Simulation summary

rMGGAC run on NaTaO2 in P6_3/mmc, #194 finished: mh* (harmonic average over directions) = 0.684 m₀
r2SCAN+D3(BJ) run on GaBr2I in C2/m, #12, constrained to the ScBr2I lattice finished: mh* (harmonic average over directions) = 1.119 m₀, Voigt–Reuss–Hill shear modulus = 7.24 GPa, polycrystalline Young's modulus (Hill) = 17.69 GPa, Hill-averaged Poisson ratio = 0.223
vdW-DF-C09 run on indium monoselenide, two-dimensional structure finished: mh* (harmonic average over directions) = 4.044 m₀
r2SCAN+rVV10 run on C4H5ClN2O4 in P2_1/c, #14, under 1.5 GPa (remark: doubtful) finished: mh* (harmonic average over directions) = 9.071 m₀
r2SCAN run on HfGe2Si3N8 in Cc, #9 (remark: doubtful) finished: mh* (harmonic average over directions) = 1.808 m₀
PBEsol run on Ca3WO6 in P21/c, +1.5% biaxial strain in the (100) plane, other dimensions held (remark: doubtful) finished: mh* (harmonic average over directions) = 4.145 m₀
LDA run on Ga4Sb3PS4 in Cm, #8 finished: mh* (harmonic average over directions) = 0.476 m₀
r2SCAN run on ilmenite-type zinc metastannate, under uniaxial strain of +1% in the [0001] direction finished: mh* (harmonic average over directions) = 2.541 m₀, energy difference ΔE with respect to the unstrained lattice = 0.576 meV atom⁻¹, axial stress under uniaxial loading (tensile positive) = 1.770 GPa
r2SCAN+rVV10 run on HfTiPtS6 in Cm, #8 finished: mh* (harmonic average over directions) = 1.042 m₀
LDA run on Cd3Zn2STe4 in Cm, #8 finished: mh* (harmonic average over directions) = 0.139 m₀
mBJ run on SrHOCl in P63mc, +2.25% biaxial strain in the (11-20) plane (remark: doubtful) finished: mh* (harmonic average over directions) = 3.073 m₀
LDA run on K2PdO2 in Cmc2_1, #36 finished: mh* (harmonic average over directions) = 2.509 m₀
r2SCAN run on Cs2La2TeSe3 in P3m1, +1% biaxial strain in the (11-20) plane finished: mh* (harmonic average over directions) = 0.795 m₀, energy difference ΔE with respect to the unstrained lattice = 1.313 meV atom⁻¹, mean biaxial stress (tension positive) = 0.586 GPa
rVV10 run on C8H5IN2O6 in P-1 (remark: doubtful) finished: mh* (harmonic average over directions) = 7.370 m₀
LDA run on CBrN in Imm2 finished: mh* (harmonic average over directions) = 1.212 m₀
r2SCAN+rVV10 run on tungsten diselenide in P-6m2, #187, under 1 GPa finished: mh* (harmonic average over directions) = 0.871 m₀; vs lab value: WSe2 (single layer, P63/mmc): hole mass 0.54 m_e (monolayer, film, ARPES)